| compound | symmetry | case | theory | volume [Å³/atom] | lab value |
|---|---|---|---|---|---|
| Nb$_{10}$Mo | No. 12 | - | PET-OMat-S (machine-learned potential) | 18 | - |
| Cd$_3$BeSeTe$_3$ | No. 156 | - | HSE | 30 | - |
| Cr$_2$WCo$_5$ | No. 65 | - | AM05 | 11 | - |
| NiAs-type AlAs | No. 194 | uniaxially strained by +2% along [0001] | HSEsol+SOC | 18 | unstrained AlAs (F-43m): volume = 22.67 Å³/atom (diffraction) |
| Zr$_8$Ru$_3$Zn | No. 123 | - | MACE-MPA-0 (machine-learned potential) | 20 | - |
| ZrNbO4 | R-3m | - | SevenNet-l3i5 (machine-learned potential) | 11 | - |
| C14 TaCo$_2$ | - | +0.5% (0001) biaxial strain | r²SCAN | 12 | unstrained TaCo2 (Fd-3m): volume = 12.59 Å³/atom (diffraction) |
| NbMnFe | No. 74 | uniaxially strained by -1% along [100] | GGA-PBEsol | 12 | - |
| Mn$_2$Ru$_5$Co | No. 156 | - | GGA-PBEsol | 12 | - |
| RhPdAs | No. 129 | - | SCAN+rVV10 | 15 | - |
| Ti$_4$Mn$_3$Pd | No. 123 | uniaxially strained by +1.6% along [110] | GGA-PBEsol | 13 | - |
| Li$_2$ZnSiS$_2$Te$_2$ | No. 5 | - | SG4 | 23 | - |
| CO2 | Pnma | at 2 GPa | rev-vdW-DF2 | 12 | CO2 (Pa-3) at ambient pressure: volume = 14.82 Å³/atom (150 K, diffraction) |
| fluorite-type SnO2 | Fm-3m | - | r²SCAN | 11 | SnO2 (P42/mnm): volume = 11.91 Å³/atom (diffraction) |
| 1T-HfSe$_2$ | - | - | r2SCAN+rVV10 | 25 | - |
| Pb$_2$Cd$_3$S$_3$Se$_2$ | No. 160 | - | PET-OMat-S (machine-learned potential) | 31 | - |